First-principles data

Compound; Symmetry; Functional; Cell volume per atom [Å3/atom]; measured
V2NH; #166; DFT (r2SCAN); 8.0; -
NiRuP6; #12; r2SCAN+rVV10; 15.4; -
MgHg4Se5; #82; r2SCAN+rVV10; 28.4; -
alpha-Mn2GeO4; -; r2SCAN+U; 12.2; -
Ge2Te3; #148; HSE06+D3; 31.1; -
LiTi4N5; #12; DFT (r2SCAN); 9.3; -
Y10Ta4O25; #6; r2SCAN+rVV10; 12.9; -
CaFe2O4-type BaDy2S4; -; hybrid DFT (HSE06); 25.6; -
Fe4(PO4)3; #9; r2SCAN+U; 11.9; -
4H-SiC; -; DFT (r2SCAN); 10.3; SiC (R3m): volume 10.33 Å³/atom (diffraction)
Hf3Cu4Ga4; Immm; DFT (r2SCAN); 15.4; -
Ca3In4O9; Cmm2; hybrid DFT (HSE06); 16.3; -
Ta11W5; #6; r2SCAN+rVV10; 17.1; -
ScF3; Pm-3m; DFT (r2SCAN); 16.3; volume 16.15 Å³/atom (300 K, diffraction)
Al2TeSe4; I4/m; hybrid DFT (HSE06); 26.9; -
MgCd4S5; #82; hybrid DFT (HSE06); 24.9; -
AgZn2InTe4; #121; HSE06+D3; 29.9; -
Ba2PdSn6; #38; DFT (r2SCAN); 31.1; -
Sb2Si2Te5; #164; r2SCAN+D4; 29.0; -
SnAsSe; #52; HSE06+D3; 27.1; -
Cr4SnSe8; #216; DFT (r2SCAN); 23.4; -
SrInAs; #129; r2SCAN+rVV10; 30.1; -
Al2Te4O11; #14; hybrid DFT (HSE06); 14.4; -
Rh4GaGe3; #146; DFT (r2SCAN); 14.3; -
Ba2Ag3InSn4; #115; DFT (r2SCAN); 27.5; -
Nd4Cu2O7; #12; r2SCAN+U+rVV10; 14.7; -
Sr2Ga2O5; #61; DFT (r2SCAN); 14.3; -
TmPtAs; #194; DFT (r2SCAN); 19.4; -
Ag2TeO3; P21/c; DFT (r2SCAN); 15.3; volume 15.13 Å³/atom (diffraction)
Ga5N3S3; Pmm2; r2SCAN+rVV10; 14.9; -
Pb2As3O6Br; P21/m; r2SCAN+rVV10; 18.5; -
TaPt; #123; DFT (r2SCAN); 16.1; -